First-principles data

Calculations on NaMgF3 [Pnma] with DFT-r2SCAN yield a computed energy band gap of 8.0 eV.

With DFT-r2SCAN, we obtain for W₆IrPt [#123] a computed energy band gap of 0.0 eV.

With DFT-PBE, we obtain for MgHg₃Ge₂Se₈ [#5] a computed energy band gap of 0.5 eV.

In the lab, Cs2PtI6 (Fm-3m) shows a band gap of 1.3 eV (powder, experimental gap). Calculations on vacancy-ordered double perovskite cesium platinum iodide with HSE06@PBE yield a computed energy band gap of 1.3 eV.

Calculations on Zr2NbHfSi4 [Pm] with DFT (LDA) yield a computed energy band gap of 0.0 eV.

With PBE+D3(BJ), we obtain for WMo2VS8 [P3m1] a computed energy band gap of 0.0 eV.

Calculations on GeSi₃O₈ [#65] (biaxially strained by -3% in the (010) plane) with HSE06@PBE yield a computed energy band gap of 6.3 eV.

With HSE03, we obtain for Cd6Sb3As [R-3m] a computed energy band gap of 0.0 eV.

Calculations on BaTiV₂O₈ [#119] (under an applied pressure of 3 GPa) with DFT-r2SCAN yield a computed energy band gap of 1.8 eV.

With HSE06@PBE, we obtain for K₅AgS₃ [#189] a computed energy band gap of 2.1 eV.

Calculations on Ta₃NbN₄ [#5] (under +3.38% shear between [010] and [100]) with DFT-r2SCAN yield a computed energy band gap of 0.6 eV.

When MgSiO3 (enstatite, Pbca) is measured, the band gap is 8.8 eV (300 K, normal-incidence specular reflectance). Calculations on LiNbO3-type magnesium metasilicate with DFT-HSE06 yield a computed energy band gap of 7.4 eV.

With DFT-PBEsol, we obtain for Hf₈N₅ [#115] (uniaxial [001] strain of +2.4%) a computed energy band gap of 0.0 eV.

With DFT-PBEsol, we obtain for Pt₃PdGeSi₃ [#6] (biaxially strained by +3% in the (100) plane) a computed energy band gap of 0.0 eV.

With PW91, we obtain for Ni2PtPd [I4/mmm] a computed energy band gap of 0.0 eV.

Calculations on In₂TeSe [#156] with GW (G0W0 from PBE) yield a computed energy band gap of 0.5 eV.